Calculated properties

| compound | symmetry | case | method | remark | ΔH_f [eV atom⁻¹] | lab value |
|---|---|---|---|---|---|---|
| orthorhombic PtLa4SeS2 | Imma | - | rMS-RPBEl | doubtful: it includes the strain energy of another functional's geometry | -1.79 | - |
| chalcopyrite Ga0.5Al0.5As | I-42d | - | DFT-LDA | doubtful: it includes the strain energy of another functional's geometry | -0.41 | - |
| InSb5Se4Te5 | Cm | sheet, 1 layer | rVV10 | - | -0.11 | - |
| tetragonal Co3Ir4Ru | P4/mmm | - | PET-OMat-S (machine-learned potential) | - | 0.02 | - |
| rhombohedral Ga5In2P3Sb4 | R3m | - | GAM | - | -0.13 | - |
| tetragonal Ir3Si | I4/mcm | - | mBEEF | doubtful: it includes the strain energy of another functional's geometry | -0.36 | formation enthalpy -36.7 kcal/mol (298 K) |
| monoclinic Mg6Si2SO | C2/m | - | vdW-DF2 | doubtful: it relaxed to a cell whose proportions differ from the given one's by over 8% | -0.83 | - |
| hexagonal Ag2Ti | P6/mmm | - | OFR2 | doubtful: it includes the strain energy of another functional's geometry | 0.08 | - |
| monoclinic Sn3Ba2O8 | C2/m | - | DFT (PBEsol) | - | -2.15 | - |
| monoclinic Sc4AsTe4 | C2/m | - | PET-OMat-S (machine-learned potential) | - | -1.27 | - |
| tetragonal Ni4CaSb2 | I4/mcm | - | r2SCAN-L | doubtful: it includes the strain energy of another functional's geometry | -0.36 | - |
| hexagonal triiron aluminide | P63/mmc | - | r2SCAN meta-GGA | - | -0.14 | Fe3Al (Fm-3m): formation enthalpy -78 kJ/mol (assessed experimental data) |
| tetragonal Al5CuNi3Ir | P4mm | - | r2SCAN meta-GGA | - | -0.66 | - |
| monoclinic Ga6Te5Se | Cm | two-dimensional (2D) nanosheet, 1 layer | r2SCAN+D4 | - | -0.40 | - |
| tetragonal ordered YIn0.2Al0.8 | P4/mmm | - | HSE06 hybrid DFT | doubtful: it includes the strain energy of another functional's geometry | -0.51 | - |
| monoclinic Sc2GeO5 | C2/c | - | DFT (PBEsol) | - | -2.95 | - |
| orthorhombic perovskite GaYO3 | - | - | r2SCAN meta-GGA | - | -3.01 | - |
| monoclinic SnIn2Au6 | C2/m | - | vdW-DF3-opt1 | - | -0.12 | - |
| hexagonal AlZn3Ca2 | P63/mmc | - | OFR2 | doubtful: it includes the strain energy of another functional's geometry | -0.31 | - |
| monoclinic CrW2MoTa2N6 | C2/m | - | PET-OMat-S (machine-learned potential) | - | -0.58 | - |
| trigonal Pd2ZrBaSb2 | P-3m1 | - | optPBE-vdW | doubtful: it includes the strain energy of another functional's geometry | -0.86 | - |
| orthorhombic PtIr2 | Cmcm | - | PET-OMat-S (machine-learned potential) | - | 0.06 | - |
| monoclinic Ti4MgCa3O12 | Pm | - | rSCAN | doubtful: it includes the strain energy of another functional's geometry | -3.41 | - |
| Sr4Pd4Au4As4Bi3Sb | I4mm | - | rVV10 | doubtful: it includes the strain energy of another functional's geometry | -0.50 | - |